PBEsol predicts that AgSe3 [P4/mmm] has a formation energy per atom of 0.1 eV/atom.
PBE gives BiFe2AlO6 [R3] a volume per atom of 11 Å³/atom.
PBE predicts that Ag7CuNi4Sn4 [Pm] (under biaxial strain of -2% in the (010) plane) has a volume per atom of 17 Å³/atom.
GW (G0W0 from PBE) predicts that rock-salt strontium monotelluride [Fm-3m] (under biaxial strain of -2.4% in the (111) plane) has a computed direct gap Eg,dir of 3.356 eV. In experiments on unstrained SrTe (Fm-3m), the smallest direct gap is 3.6 eV (optical spectroscopy).
r2SCAN predicts that AlB2-type NbB2 [P6/mmm] (+2% uniaxial strain along [0001], other dimensions held) has a density of electronic states g(E) within roughly 0.2 eV on either side of the Fermi level of 0.347 states/eV per atom, a mean Fermi velocity ⟨vF⟩ of 8.369 10⁵ m/s, a strain energy of 5.088 meV atom⁻¹ and a uniaxial normal stress (compression negative) of 8.412 GPa.
PBE predicts that InGaNSb [R3m] (remark: doubtful) has a mean Fermi velocity ⟨vF⟩ of 4.454 10⁵ m/s.
PBEsol predicts that gallium orthophosphate (GaPO4) [I-4] has an elastic modulus C33 of 54.42 GPa, an elastic modulus C44 of 17.80 GPa, a Poisson's ratio νH in the Hill approximation of 0.190, a polycrystalline longitudinal sound velocity of 3.996 km s⁻¹, a transverse elastic wave velocity in the polycrystal of 2.472 km s⁻¹ and an elastic-constant Debye temperature TD of 328.6 K.
MACE-MPA-0 (machine-learned potential) gives V3AlC2 [P63/mmc] a volume per atom of 11 Å³/atom.
PBEsol predicts that platinum monosilicide (PtSi) [Fm-3m] has a density ρ of 11.89 g/cm3, a mean nearest-neighbour distance of 2.498 Å, an a-axis lattice constant of 4.996 Å and a shortest distance between platinum and a neighbouring atom of 2.498 Å. In experiments on PtSi (Pnma), the density is 12.4 g/cm³ (300 K).
MACE-MPA-0 (machine-learned potential) gives LiGdOS [P4/nmm] (-1% biaxial strain in the (001) plane) a volume per atom of 16 Å³/atom.
MACE-MPA-0+D3(BJ) (machine-learned potential) predicts that K6TaNbO16 [C2] (-3% biaxial strain in the (001) plane) has a volume per atom of 15 Å³/atom.
PBE predicts that PtCd2Zn [P4/mmm] (+1% uniaxial strain along [001]) has a density of electronic states g(E) within roughly 0.2 eV on either side of the Fermi level of 0.341 states/eV per atom and a mean Fermi velocity ⟨vF⟩ of 9.746 10⁵ m/s.
PBEsol gives HgPb3STe3 [Pmm2] a computed band gap of 0.3 eV.
RPBE gives Hf6TaC7 [C2/m] a density of electronic states g(E) within roughly 0.4 eV on either side of the Fermi level of 0.174 states/eV per atom.
MACE-MPA-0 (machine-learned potential) predicts that a freestanding sheet of TaTeSe has a formation energy per atom of -0.6 eV/atom.
r2SCAN gives Cd7SeSTe5 [Cm] a formation energy per atom of -0.6 eV/atom.